| Formula | Symmetry | System | Functional | Remark | Result | expt. |
|---|---|---|---|---|---|---|
| ZrPtSi | Pnma | - | r2SCAN meta-GGA | - | quasi-static Q_LSPR (−ε_1/ε_2) at 450 nm 0.00; optical reflectance for 450 nm light 47 %; reflectance difference between polarizations at 450 nm 13 points | - |
| Fe1 Te6 Ti3 | P-31m, No. 162 | - | r2SCAN meta-GGA | - | average volume per atom 25 Å3/atom | - |
| Li2 O5 Se2 | C2, No. 5 | - | r2SCAN meta-GGA | - | crystallographic density D_x 3.10 g/cc; decomposition energy (negative if stable) 26 meV/atom; cohesive energy per atom 3.84 eV atom⁻¹ | - |
| Ba2 Cr1 F2 O4 | C2, No. 5 | - | r2SCAN+rVV10 | - | magnetic moment per atom 0.0 μ_B/atom | - |
| Al1 Li1 O6 Te2 | P2_1/c, No. 14 | - | HSE06 hybrid DFT | - | theoretical E_g (direct) 4.72 eV | - |
| Ag1 O6 Rb1 Ta2 | Fm-3m, No. 225 | - | DFT-LDA | without LO-TO splitting | highest Γ-point phonon frequency 940 cm-1 | - |
| H1 Ni2 | R-3m, No. 166 | - | r2SCAN meta-GGA | - | crystallographic density D_x 8.12 g/cc; decomposition energy (negative if stable) 69 meV/atom; cohesive energy per atom 3.82 eV atom⁻¹; DOS at the Fermi level 0.66 per eV per atom | - |
| C2 N1 Ti3 | P6_3/mmc, No. 194 | - | r2SCAN meta-GGA | - | crystallographic density D_x 5.06 g/cc; cohesive energy per atom 6.95 eV atom⁻¹; DOS at the Fermi level 0.287 per eV per atom | - |
| As2 Be2 Zn1 | P-3m1, No. 164 | - | r2SCAN meta-GGA | - | magnetic moment per atom 0.0 μ_B/atom | - |
| Cs2SrBr4 | I-42d | - | TASK | - | theoretical min. direct gap minus E_g (TASK mGGA) 0.00 eV | - |
| Ge1 S1 Sb2 Se3 | R3m, No. 160 | - | r2SCAN+rVV10 | - | average volume per atom 25 Å3/atom | - |
| Ag6SbAsS6 | R3 | - | an independent-particle absorption spectrum (r2SCAN, shifted to HSE06's gap) | - | IPA optical dielectric constant 7.41; long-wavelength birefringence in the independent-particle approximation 0.155; static refractive index in the independent-particle approximation 2.72; spread in the absorption edge across light polarizations 0.14 eV; theoretical offset of the absorption edge above E_g 0.71 eV | - |
| Pt1 Sb1 Y1 | P6_3mc, No. 186 | - | PBEsol, quasi-harmonic to first order | - | PBEsol coefficient of linear thermal expansion (CLTE) at 300 K, averaged over the three axes 11.0 ppm/°C; average α_L (PBEsol, 300–1000 K) 11.3 ppm/°C; GGA-PBEsol mean Grüneisen coefficient at 300 K 1.82; isochoric thermal pressure coefficient at 300 K calculated with the PBEsol functional 3.35 MPa/K | - |
| Br6 Cs2 Li1 Pr1 | Fm-3m, No. 225 | - | r2SCAN+rVV10 | - | average volume per atom 35 Å3/atom | - |
| IrSbAs | P21/c | - | r2SCAN meta-GGA | without LO-TO splitting | highest Γ-point phonon frequency 291 cm-1 | - |
| Al1 B1 Li2 S4 | I-4, No. 82 | - | HSE06 hybrid DFT | - | theoretical E_g (direct) 4.07 eV | - |
| Ga2 Th1 | I4_1/amd, No. 141 | - | r2SCAN+rVV10 | - | ΔH_f -0.7 eV atom⁻¹ | formation enthalpy = -165.3 kJ/mol (298.15 K, high-temperature gallium solution calorimetry) |
| C2 Ca1 Na2 O6 | R-3, No. 148 | - | r2SCAN meta-GGA | - | ε_s 7 | - |
| Ca2 Pt1 | Fm-3m, No. 225 | - | anisotropic Eliashberg theory in PBEsol | - | superconducting critical temperature T_c (anisotropic Migdal–Eliashberg) 0.0 K | - |
| B1 Ba1 O4 Sm1 | P-6m2, No. 187 | - | r2SCAN meta-GGA | - | high-frequency dielectric constant 3.48; lowest optical phonon frequency at Γ 96 cm-1; highest zone-centre phonon wavenumber with the longitudinal-optical (LO) correction 1385 cm-1; average polar-mode frequency ⟨ω⟩ 131 cm-1 | - |
| K3 O8 Ta1 | I-42m, No. 121 | compare: mixture | PBEsol against the same mixture | - | ΔE vs. competing-phase mixture (PBEsol) 101 meV/atom | - |
| Pt1 S1 Se1 | F-43m, No. 216 | - | r2SCAN+rVV10 | - | electron effective mass m* 0.35 m_e | - |
| Al1 Cs1 F4 | P-62m, No. 189 | - | HSE06 hybrid DFT | - | theoretical electronic band gap 9.3 eV | - |
| Co2 Fe1 P6 | Pnnm, No. 58 | - | HSE06 hybrid DFT | - | theoretical electronic band gap 1.1 eV | - |